DFT results

| compound | symmetry | observed | functional | calculated band-gap energy [eV] |
|---|---|---|---|---|
| Y24Cu7CrO48 | #2 | - | r2SCANh | 1.44 |
| La4O4Se3 | #38 | band gap 1.89 eV (diffuse reflectance) | HSE | 2.23 |
| Mg2Ge3O8 | #212 | - | HSE | 5.41 |
| LuFe2Si2 | I4/mmm | - | r²SCAN | 0.00 |